Simulation summary

When LaRh2Si2 [I4/mmm] is calculated with PET-OMAD-S (machine-learned potential), the Hill-averaged shear modulus G_H is 75.07 GPa, the VRH Young's modulus is 189.2 GPa, the C11 is 224.2 GPa, the C12 is 113.0 GPa, the C13 is 90.18 GPa and the C33 is 167.4 GPa. We ran PET-OMAD-S (machine-learned potential) on Ga2PSb [P3m1] and found that its Hill-averaged shear modulus G_H is 31.08 GPa, its VRH Young's modulus is 79.66 GPa, its C11 is 103.6 GPa, its C12 is 44.13 GPa, its C13 is 29.40 GPa and its C33 is 134.7 GPa. We ran PET-OMAD-S (machine-learned potential) on MgZnTe2 [P3m1] and found that its Hill-averaged shear modulus G_H is 15.33 GPa, its VRH Young's modulus is 40.88 GPa, its C11 is 61.47 GPa, its C12 is 31.99 GPa, its C13 is 26.06 GPa and its C33 is 76.82 GPa. We ran EAM (force field) on rhombohedral Al₆Ag [R3̄] and found that its Hill-averaged shear modulus G_H is 26.17 GPa, its VRH Young's modulus is 71.50 GPa, its C11 is 125.8 GPa, its C12 is 71.90 GPa, its C13 is 69.03 GPa and its C33 is 130.1 GPa. We ran PET-OMAD-S (machine-learned potential) on rutile GeO₂ (external pressure of 8 GPa) and found that its Hill-averaged shear modulus G_H is 106.2 GPa, its VRH Young's modulus is 280.9 GPa, its C11 is 294.5 GPa, its C12 is 261.1 GPa, its C13 is 184.5 GPa and its C33 is 572.9 GPa. Experiment gives GeO2 (P42/mnm) at ambient pressure a C12 of 188.2 GPa (single crystal, ultrasonics) and a C33 of 599.4 GPa (single crystal, ultrasonics). Experiment gives GeO2 (rutile structure, P42/mnm) at ambient pressure a C11 of 337.2 GPa (298 K) and a C13 of 187.4 GPa (298 K). Experiment gives GeO2 (tetragonal, P42/mnm) at ambient pressure a shear modulus of 150 GPa (isotropic average) and a Young's modulus of 378 GPa (isotropic average). We ran DFT-PBE on rock-salt BaS and found that its Hill-averaged shear modulus G_H is 24.48 GPa, its VRH Young's modulus is 61.47 GPa, its C11 is 90.40 GPa, its C12 is 17.62 GPa and its C44 is 18.69 GPa. We ran PET-OMAD-S (machine-learned potential) on cubic NbTi₃C₄ [Pm3̄m] and found that its Hill-averaged shear modulus G_H is 163.7 GPa, its VRH Young's modulus is 403.2 GPa, its frequency of the highest optical mode at Γ in the computed cell is 634.5 cm^-1, its mixing energy relative to TiC and NbC in the Fm3̄m structure is -34.02 meV/atom, its ν_H is 0.232 and its longitudinal wave velocity of the polycrystalline aggregate is 8.991 km s⁻¹. When Ti0.75Nb0.25C (alloy, Fm-3m) is measured, the Young's modulus is 497 GPa (nanoindentation). We ran DFT-PBEsol on zinc-blende GaP [F4̄3m] and found that its Hill-averaged shear modulus G_H is 53.55 GPa, its VRH Young's modulus is 132.8 GPa, its C11 is 135.2 GPa, its C12 is 59.79 GPa, its C44 is 67.72 GPa and its ν_H is 0.239. Experiment gives GaP (F-43m) a shear modulus of 56.5 GPa, a Young's modulus of 140 GPa, a C11 of 140.5 GPa (quoted from Yogurtcu et al. 1981), a C12 of 62.5 GPa (cubic, single crystal), a C44 of 70.47 GPa (single crystal, 300 K) and a Poisson's ratio of 0.31 (single crystal). We ran DFT-PBEsol on fluorite-type LuH₂ [Fm3̄m] (remark: doubtful) and found that its Hill-averaged shear modulus G_H is 64.90 GPa, its VRH Young's modulus is 159.6 GPa, its C11 is 159.7 GPa, its C12 is 67.65 GPa, its ν_H is 0.230 and its longitudinal wave velocity of the polycrystalline aggregate is 4.386 km s⁻¹. We ran PET-OMAD-S (machine-learned potential) on ilmenite-type MgGeO3 [R-3] (at 12 GPa) and found that its Hill-averaged shear modulus G_H is 112.4 GPa, its VRH Young's modulus is 289.6 GPa, its C11 is 417.4 GPa, its C12 is 179.0 GPa, its C13 is 136.5 GPa and its C33 is 332.8 GPa. When monoclinic Mg₂BaAs₂ [C2/m] is calculated with DFT-PBEsol, the Hill-averaged shear modulus G_H is 34.94 GPa, the VRH Young's modulus is 84.70 GPa, the frequency of the highest optical mode at Γ in the computed cell is 296.5 cm^-1, the ν_H is 0.212, the longitudinal wave velocity of the polycrystalline aggregate is 4.760 km s⁻¹ and the polycrystalline transverse sound velocity is 2.877 km s⁻¹. When rhombohedral Ti₃W₅ [R32] is calculated with PET-OMat-S (machine-learned potential), the Hill-averaged shear modulus G_H is 64.66 GPa, the VRH Young's modulus is 176.3 GPa, the C11 is 296.5 GPa, the C12 is 166.4 GPa, the C13 is 179.4 GPa and the C33 is 288.2 GPa. When tetragonal GaIn₂P₃ [I4̄m2] is calculated with PET-OMAD-S (machine-learned potential), the Hill-averaged shear modulus G_H is 34.20 GPa, the VRH Young's modulus is 88.06 GPa, the C11 is 122.1 GPa, the C12 is 30.17 GPa, the C13 is 53.74 GPa and the C33 is 101.7 GPa. When trigonal Sn₂CuPd [P3̄m1] is calculated with MACE-MPA-0 (machine-learned potential), the Hill-averaged shear modulus G_H is 22.15 GPa, the VRH Young's modulus is 60.93 GPa, the C11 is 100.7 GPa, the C12 is 79.86 GPa, the C13 is 57.49 GPa and the C33 is 142.9 GPa. When SnSi7 [R3m] is calculated with PET-OMAD-S (machine-learned potential), the Hill-averaged shear modulus G_H is 39.50 GPa, the VRH Young's modulus is 101.5 GPa, the C11 is 137.9 GPa, the C12 is 51.27 GPa, the C13 is 43.98 GPa and the C33 is 151.7 GPa. When zinc-blende CdTe [F-43m] (+1.6% uniaxial strain along [110]) is calculated with DFT-PBEsol, the Hill-averaged shear modulus G_H is 14.10 GPa, the VRH Young's modulus is 37.90 GPa, the strain energy is 1.005 meV/atom, the uniaxial stress (tension positive) is 0.622 GPa and the ν_H is 0.344. When unstrained CdTe (F-43m) is measured, the shear modulus is 13.9 GPa (polycrystal). When unstrained CdTe (cubic, F-43m) is measured, the Young's modulus is 36.52 GPa. When unstrained CdTe (zincblende, F-43m) is measured, the Poisson's ratio is 0.41. When L12 Pd₃Ag is calculated with PET-OMAD-S (machine-learned potential), the Hill-averaged shear modulus G_H is 42.69 GPa, the VRH Young's modulus is 117.5 GPa, the frequency of the highest optical mode at Γ in the computed cell is 216.5 cm^-1, the ΔE_mix vs. Fm3̄m Ag and Fm3̄m Pd is 2.956 meV/atom, the ν_H is 0.376 and the longitudinal wave velocity of the polycrystalline aggregate is 4.267 km s⁻¹. When CuGeP2 [I-42d] is calculated with PET-OMAD-S (machine-learned potential), the Hill-averaged shear modulus G_H is 20.03 GPa, the VRH Young's modulus is 55.98 GPa, the C11 is 103.7 GPa, the C12 is 89.82 GPa, the C13 is 79.83 GPa and the C33 is 111.0 GPa. When GaAl2P2Sb [Cm] is calculated with PET-OMat-S (machine-learned potential), the Hill-averaged shear modulus G_H is 39.49 GPa, the VRH Young's modulus is 98.80 GPa, the ν_H is 0.251, the Vickers hardness (empirical model) is 5.964 GPa, the longitudinal wave velocity of the polycrystalline aggregate is 5.738 km s⁻¹ and the polycrystalline transverse sound velocity is 3.309 km s⁻¹. When tetragonal ordered Hf₀.₅Zr₀.₂₅Ti₀.₂₅N [I4/mmm] is calculated with PET-OMat-S (machine-learned potential), the Hill-averaged shear modulus G_H is 136.4 GPa, the VRH Young's modulus is 346.7 GPa, the C11 is 506.3 GPa, the C12 is 126.7 GPa, the C13 is 122.8 GPa and the C33 is 512.2 GPa. When zinc-blende ZnTe (external pressure of 1 GPa) is calculated with DFT-PBEsol, the Hill-averaged shear modulus G_H is 24.27 GPa, the VRH Young's modulus is 63.70 GPa, the C11 is 77.36 GPa, the C12 is 46.25 GPa and the C44 is 32.70 GPa. When ZnTe (F-43m) at ambient pressure is measured, the shear modulus is 23.5 GPa and the Young's modulus is 61.1 GPa. When ZnTe (cubic, F-43m) at ambient pressure is measured, the C11 is 71.3 GPa, the C12 is 40.9 GPa and the C44 is 31.15 GPa (single crystal, 298 K, constant E). When rhombohedral ZnK₄P₂ [R3̄m] is calculated with PET-OMAD-S (machine-learned potential), the Hill-averaged shear modulus G_H is 8.26 GPa, the VRH Young's modulus is 21.44 GPa, the C11 is 31.31 GPa, the C12 is 11.25 GPa, the C13 is 7.98 GPa and the C33 is 42.62 GPa. When AlB2-type TiB₂ is calculated with PET-OMAD-S (machine-learned potential), the Hill-averaged shear modulus G_H is 248.4 GPa, the VRH Young's modulus is 555.1 GPa, the C11 is 635.3 GPa, the C12 is 61.75 GPa, the C13 is 90.30 GPa and the C33 is 443.8 GPa. In experiments on TiB2 (P6/mmm), the shear modulus is 230 GPa (300 K), the Young's modulus is 551 GPa (hexagonal, ceramic, hot pressed), the C11 is 690 GPa (single crystal), the C12 is 48 GPa (single crystal, dynamic resonance), the C13 is 98.4 GPa (single crystal, 300 K, rectangular parallelepiped resonance) and the C33 is 440 GPa (hexagonal, single crystal, 298 K). We ran PET-OMAD-S (machine-learned potential) on cubic Zn₄SeO₃ [P4̄3m] and found that its Hill-averaged shear modulus G_H is 27.56 GPa, its VRH Young's modulus is 76.48 GPa, its frequency of the highest optical mode at Γ in the computed cell is 437.0 cm^-1, its mixing energy relative to ZnSe and ZnO in the F4̄3m structure is 124.6 meV/atom, its ν_H is 0.388 and its longitudinal wave velocity of the polycrystalline aggregate is 5.095 km s⁻¹.